First-principles data

| Crystal | Symmetry | System | experimental value | Method | Remark | Result |
|---|---|---|---|---|---|---|
| rock-salt ScAs | Fm-3m | - | - | DFT-PBEsol | - | Poisson's ratio (Hill average) 0.241; longitudinal speed of sound in a polycrystal 5.860 km/s; transverse speed of sound in a polycrystal 3.422 km/s; elastic Debye temperature 417.1 K |
| zinc-blende titanium carbide | F-43m, no. 216 | - | TiC (Fm-3m): longitudinal speed of sound 10.12 km/s (ceramic, ultrasonic pulse-echo), transverse speed of sound 6.1 km/s (ceramic, 96% dense, pulse-echo ultrasonic), Debye temperature 940 K (from elastic constants, per gram-atom of alloy); TiC (NaCl type, Fm-3m): Poisson's ratio 0.188 (ceramic, 296 K, hot pressed, porosity below 2%) | RPBE | - | Poisson's ratio (Hill average) 0.383; longitudinal speed of sound in a polycrystal 7.655 km/s; transverse speed of sound in a polycrystal 3.329 km/s; elastic Debye temperature 470.4 K |
| cubic MoBaO3 | - | - | - | DFT-PBE | - | Poisson's ratio (Hill average) 0.288; longitudinal speed of sound in a polycrystal 6.508 km/s; transverse speed of sound in a polycrystal 3.548 km/s; elastic Debye temperature 494.7 K |
| cubic KHgCl3 (potassium mercury chloride) | Pm-3m, no. 221 | - | - | LAK | - | Poisson's ratio (Hill average) 0.371; longitudinal speed of sound in a polycrystal 3.466 km/s; transverse speed of sound in a polycrystal 1.569 km/s; elastic Debye temperature 169.1 K |
| cubic iron (Fe) | Fm-3m, no. 225 | - | Fe (Im-3m): longitudinal speed of sound 5.95 km/s (polycrystal, 295 K), transverse speed of sound 3200 m/s; Fe (bcc, Im-3m): Poisson's ratio 0.3; Fe (phase not stated): Debye temperature 467 K (calorimetric, approximate high-temperature limit) | DFT-PBE | doubtful | Poisson's ratio (Hill average) 0.298; longitudinal speed of sound in a polycrystal 7.305 km/s; transverse speed of sound in a polycrystal 3.920 km/s; elastic Debye temperature 599.6 K |
| cubic SrSnO3 | Pm-3m | - | - | DFT-PBEsol | - | Poisson's ratio (Hill average) 0.236; longitudinal speed of sound in a polycrystal 6.912 km/s; transverse speed of sound in a polycrystal 4.065 km/s; elastic Debye temperature 561.5 K |
| cubic perovskite rubidium calcium fluoride | - | - | Poisson's ratio 0.27 (cubic perovskite, 298 K, Hill average of measured single-crystal elastic constants, ultrasonic pulse), longitudinal speed of sound 5.028 km/s (cubic perovskite, 298 K, isotropic Hill average of measured single-crystal elastic constants, ultrasonic pulse), transverse speed of sound 2.821 km/s (perovskite, 298 K, Hill average of measured single-crystal constants, ultrasonic pulse), Debye temperature 358.7 K (perovskite (cubic), 298 K, from elastic constants, from room-temperature elastic constants, Hill average, ultrasonic pulse) | DFT-PBEsol | - | Poisson's ratio (Hill average) 0.276; longitudinal speed of sound in a polycrystal 5.138 km/s; transverse speed of sound in a polycrystal 2.859 km/s; elastic Debye temperature 364.9 K |
| cubic perovskite AgNiF3 | - | - | - | DFT-r2SCAN | doubtful | Poisson's ratio (Hill average) 0.379; longitudinal speed of sound in a polycrystal 4.906 km/s; transverse speed of sound in a polycrystal 2.169 km/s; elastic Debye temperature 319.4 K |
| cinnabar-type CdTe | P3221 | on the lattice of HgTe | unstrained CdTe (zincblende, F-43m): Poisson's ratio 0.41 | DFT-PBE | doubtful | Poisson's ratio (Hill average) 0.299 |
| zincblende magnesium selenide | - | fixed AgSe cell | - | DFT-PBEsol | - | Poisson's ratio (Hill average) 0.393; longitudinal speed of sound in a polycrystal 4.707 km/s; transverse speed of sound in a polycrystal 1.975 km/s; elastic Debye temperature 227.7 K |
| cubic intermetallic KAl2Ga | F-43m, no. 216 | - | - | DFT-PBEsol | doubtful | Poisson's ratio (Hill average) 0.418; transverse speed of sound in a polycrystal 1.454 km/s; elastic Debye temperature 177.2 K |
| zinc-blende magnesium oxide | - | fixed ZnO cell | unstrained MgO (rock salt, Fm-3m): Poisson's ratio 0.183 (293 K, Hill average of single-crystal constants, resonance) | DFT-r2SCAN | - | Poisson's ratio (Hill average) 0.338 |
| CSi7 | P-43m | - | - | GFN1-xTB (tight binding) | - | Poisson's ratio (Hill average) 0.290; Vickers hardness (empirical estimate) 7.818 GPa; longitudinal speed of sound in a polycrystal 8.735 km/s; transverse speed of sound in a polycrystal 4.753 km/s; elastic Debye temperature 592.7 K |
| Ru3Sb | Pm-3m | on the lattice of Ni3Sb | - | DFT-PBEsol | - | Poisson's ratio (Hill average) 0.378; longitudinal speed of sound in a polycrystal 7.333 km/s; transverse speed of sound in a polycrystal 3.250 km/s; elastic Debye temperature 470.9 K |
| diamond cubic Si | Fd-3m | - | Poisson's ratio 0.28 (diamond cubic, 300 K, (100) orientation), microindentation hardness 1150 kgf/mm², longitudinal speed of sound 8490 m/s (typical value), transverse speed of sound 5.3 km/s (cubic), Debye temperature 625 K (diamond type) | PW91 | - | Poisson's ratio (Hill average) 0.214; Vickers hardness (empirical estimate) 9.471 GPa; longitudinal speed of sound in a polycrystal 8.703 km/s; transverse speed of sound in a polycrystal 5.247 km/s; elastic Debye temperature 631.4 K |
| cubic BaCaHf2O6 (barium calcium hafnium oxide) | Fm-3m, no. 225 | - | - | DFT-PBEsol | - | Poisson's ratio (Hill average) 0.250; longitudinal speed of sound in a polycrystal 6.495 km/s; transverse speed of sound in a polycrystal 3.749 km/s; elastic Debye temperature 515.4 K |